Simulation summary

At the optB88-vdW level, Cu2NiSn in Fm-3m shows a mean atomic volume of 14.1 Å3/atom. In experiments on it, the volume is 13.26 Å³/atom (diffraction). At the SevenNet-0 (machine-learned potential) level, WMo3N4 in No. 187 shows a mean atomic volume of 10.2 Å3/atom. According to r²SCAN, La2Ni8InGa in No. 187 has a mean atomic volume of 15.4 Å3/atom. At the GFN1-xTB (tight binding) level, Ti3CN2 in No. 164 (+1.5% biaxial strain parallel to (0001)) shows a mean atomic volume of 9.6 Å3/atom. At the DFT-LDA level, cubic BSb shows a mean atomic volume of 17.6 Å3/atom. According to GGA-PBE, h-BaTiO3 (-3% biaxial strain parallel to (0001)) has a mean atomic volume of 13.0 Å3/atom. Experimentally, unstrained BaTiO3 (P63/mmc) has a volume of 13.21 Å³/atom (296 K, diffraction). At the revTPSS level, ZrWN2 in No. 187 (+3% [0001] uniaxial strain) shows a mean atomic volume of 11.1 Å3/atom. According to MACE-MPA-0 (machine-learned potential), K3CoF6 in No. 225 (+3% biaxial strain parallel to (001)) has a mean atomic volume of 18.6 Å3/atom. According to PET-MAD-S 1.6 (machine-learned potential), TaSi3C4 in P3m1 (-3% uniaxial strain along [11-20]) has a mean atomic volume of 11.1 Å3/atom. According to PET-OMAD-S (machine-learned potential), Cd2PbO4 in Pbam has a mean atomic volume of 13.4 Å3/atom. At the rigid-ion Morse (force field) level, Mg2SnGeO6 in No. 8 shows a mean atomic volume of 11.9 Å3/atom. At the GGA-PBE level, Fe4Co8ZnGe3 in No. 166 shows a mean atomic volume of 11.7 Å3/atom.